r²SCAN predicts that CaYAuSeTe2 (space group Cmcm) has a lattice parameter along the a axis of 4.262 angstrom, a unit-cell edge length b of 14.35 angstrom and a c-axis lattice parameter of 10.74 angstrom.
HSE06+D3 gives CuSiO3 (space group Pmma) (remark: not the ground state) a lattice parameter along the a axis of 8.861 angstrom, a unit-cell edge length b of 2.831 angstrom and a c-axis lattice parameter of 4.668 angstrom. When CuSiO3 (Pmma) is measured, a = 8.774, b = 2.833, c = 4.636 Å (orthorhombic, CuGeO3 type, powder, standard setting, X-ray diffraction, on the paper's own axes).
HSE06+D3(BJ) predicts that a two-dimensional structure of HBiSe2O6 (space group Cmc21) (2 monolayers) (remark: doubtful) has an electron affinity of 2.45 eV.
LDA predicts that a neutral Sr self-interstitial in SrLaPSe (space group R3m) (28-atom simulation cell, with respect to the elemental phases) (remark: doubtful: it includes the strain energy of another functional's geometry) has an energy of formation of 2.08 eV.
HSE gives Ca4MgAu (space group F-43m) a ΔE_f of -0.33 eV/atom.
GFN1-xTB (tight binding) predicts that the neutral Si vacancy (site 3 of 6) in Si5C (space group P-4m2) (48-atom host supercell) has a DOS near E_F (about ±0.4 eV) of 0.194 states/eV per atom.
HSE predicts that the (100) surface of HgS (space group Pmn21) (9.6 Å film) has a calculated minimum direct band gap of 1.012 eV. In experiments on bulk HgS (α (cinnabar, hexagonal), P3121), the band gap is 2.0 eV.
r²SCAN gives Ca3Al2O6 (space group I4/mmm) a reciprocal of the direction-averaged inverse hole effective mass of 1.038 m_e.
r2SCAN+D3(BJ)-ATM predicts that Ti2Cu3 (space group I4/mmm) has a DOS near E_F (about ±0.4 eV) of 0.633 states/eV per atom, a DOS spin polarization near E_F of 0.99 % and a highest spin moment of any atom of 0.513 μ_B.
r²SCAN predicts that a Nb substitutional on Ta in Ta4FeP (space group P4/mcc) (substitution level 1/16) has a ΔE_sub of 0.03 eV.
rigid-ion Morse (force field) gives the MgZnO2 (100) surface (space group Pna21) (11.3 Å thick film) a specific surface energy of 1.22 J/m^2.
GGA-PBEsol predicts that MnCu3Te4 (space group P-43m) has a DOS near E_F (about ±0.4 eV) of 0.580 states/eV per atom, a DOS spin polarization near E_F of 24.26 % and a highest spin moment of any atom of 2.983 μ_B.
LAK gives neutral interstitial H in Pt2B (space group Fddd) (supercell size: 24 atoms, chemical potential limit: B-rich) (remark: doubtful: it includes the strain energy of another functional's geometry) an energy of formation of 0.78 eV.
r²SCAN gives a Zn substitutional on Co in TlCoF6 (space group R-3) (substitution level 1/4) a total spin magnetic moment of the cell of 13 μ_B and a highest spin moment of any atom of 3.294 μ_B.
r²SCAN predicts that the neutral Sr vacancy in SrPd4Si2 (space group P42/mnm) (28-atom host supercell) has a DOS near E_F (about ±0.4 eV) of 0.409 states/eV per atom.
HSE06+D3(BJ) predicts that a neutral Se antisite on the S site (site 2 of 2) in In3Se2S (space group P3m1) (36-atom simulation cell, with respect to the elemental phases) (remark: doubtful: it includes the strain energy of another functional's geometry) has an energy of formation of 0.15 eV.
SevenNet-0 (machine-learned potential) predicts that a Pt substitutional on Ni in TiNiAl2 (space group P3m1) (substitution level 1/9) has a ΔE_sub of -1.18 eV.
GGA-PBEsol gives silicon ditelluride (SiTe2) (space group P41212) a reciprocal of the direction-averaged inverse hole effective mass of 0.284 m_e.
GGA-PBEsol predicts that the Y4CTe2 (001) surface (space group C2/m) (14.6 Å thick film) has an electron work function of 2.90 eV.
HSE predicts that TaWN2 (space group Cmc21) has a calculated band-gap energy of 0.00 eV.
r²SCAN gives the Ta3NbV (010) surface (space group C2/m) (6.8 Å thick film) a mean distance to the closest neighbouring atom of 2.685 angstrom, a slab thickness between the outermost nuclei of 4.617 angstrom and a shortest nearest-neighbor distance of 2.493 angstrom.
GGA-PBEsol predicts that Se substituting for O in SrCu2O2 (space group I41/amd) (1 in 20) has a calculated maximum gap around the Fermi energy of 1.541 eV and a calculated gap between the highest occupied and lowest unoccupied levels of 1.541 eV. Experiment gives undoped SrCu2O2 (I41/amd) a band gap of 3.3 eV (298 K).
r²SCAN predicts that Mg substituting for Ag (next to 12 Ag) in Ag3Cu2 (space group R-3m) (1 in 21) has a lattice parameter along the a axis of 2.802 angstrom, a c-axis lattice parameter of 33.37 angstrom, a mean distance between the dopant and its 12 nearest neighbours of 2.866 angstrom and a relative change in volume per atom of 0.022 %.
r2SCAN+SOC gives Zn substituting for Al in CrCuAl (space group P4/nmm) (1 in 8) a DOS near E_F (about ±0.4 eV) of 0.407 states/eV per atom.
PBEsol+D3(BJ) gives a neutral Te interstitial in MgCd2Se2Te (space group P3m1) (24-atom cell, from the pure elements) (remark: doubtful: it includes the strain energy of another functional's geometry) an energy of formation of 1.38 eV.
HSE predicts that the neutral O vacancy (next to 1 Nb) in Sr2NbO4 (space group I4/mmm) (35-atom simulation cell, with respect to the elemental phases) (remark: doubtful: it includes the strain energy of another functional's geometry) has an energy of formation of 5.64 eV.
r²SCAN gives the Sc2Ga3AlN6 (100) surface (space group C2/m) (9.1 Å thick film) a specific surface energy of 2.21 J/m^2.
TM predicts that Fe substituting for Ni (next to 6 Al, 2 Cu and 6 Ni) in Ni6CuAl5 (space group Immm) (16.7% Fe) has a DOS near E_F (about ±0.4 eV) of 0.530 states/eV per atom and a DOS spin polarization near E_F of 0.29 %.
r²SCAN predicts that the neutral Si vacancy in Ca2Pd2Si (space group Fdd2) (30-atom host supercell) has a DOS near E_F (about ±0.4 eV) of 0.358 states/eV per atom.
WC predicts that Ti3NbMn4 (space group Pmmm) (remark: doubtful: the average over energy may be far from the value at the Fermi level itself, and can even change the other way) has a DOS near E_F (about ±0.4 eV) of 1.024 states/eV per atom.
GGA-PBEsol predicts that neutral interstitial O in TaZn7 (space group Fm-3m) (32-atom host supercell) has a DOS near E_F (about ±0.4 eV) of 0.365 states/eV per atom.
r²SCAN predicts that a Ga substitutional on B in Sc2CrIr5B2 (space group P4/mbm) (substitution level 1/8) has a DOS near E_F (about ±0.4 eV) of 0.381 states/eV per atom, a DOS spin polarization near E_F of 53.54 %, a total spin magnetic moment of the cell of 11.43 μ_B and a highest spin moment of any atom of 2.814 μ_B.